Calculated properties

Ca2AuBi (Fm-3m) by HSE06 (remark: without spin-orbit coupling) => calculated band gap 0.0 eV
AlZnY2SiAsO2 (R3m, #160) by r²SCAN+rVV10 => calculated band gap 0.7 eV
ilmenite-type VCuO3 (R-3, #148) by HSE06 => calculated band gap 1.7 eV
rubidium erbium gallium fluoride Rb2ErGaF6 (Fm-3m, #225) by HSE06 (remark: 4f levels left out) => calculated band gap 5.0 eV
V5O4S (P63/mmc) by r2SCAN => calculated band gap 1.3 eV
GeO2 (germanium dioxide) (Pbca, #61) by an optimally tuned hybrid with spin-orbit coupling => calculated band gap 5.0 eV [experiment: GeO2 (rutile, P42/mnm): band gap 4.68 eV (10 K, optical absorption)]
ScB12 (scandium dodecaboride) (Fm-3m, #225) by r2SCAN => calculated band gap 0.0 eV [experiment: ScB12 (phase not stated): band gap 0 eV (a metal, no gap)]
CuAsSe (Pnma, #62) by HSE06 => calculated band gap 0.1 eV
RaGe4O9 (P-6c2, #188) by HSE06 => calculated band gap 4.8 eV
As4S4 (C2/c) by HSE06 => calculated band gap 2.4 eV [experiment: As4S4 (realgar, P21/c): band gap 2.5 eV]
potassium samarium oxide KSmO2 (I4_1/amd, #141) by HSE06 (remark: 4f levels left out) => calculated band gap 4.6 eV
neodymium beryllium oxide Nd2BeO4 (Pna2_1, #33) by HSE06 (remark: 4f levels left out) => calculated band gap 5.0 eV
intermetallic Hf2WOs (Fm-3m, #225) by r2SCAN => calculated band gap 0.0 eV
MgAlAsSe (R3m) by HSE06 => calculated band gap 2.7 eV
wurtzite aluminum arsenide, start: r²SCAN by GW (G0W0 from r²SCAN) => calculated band gap 2.8 eV [experiment: AlAs (F-43m): band gap 2.16 eV (298 K)]
intermetallic Ti2MoZn (P4/mmm, #123) by r2SCAN => calculated band gap 0.0 eV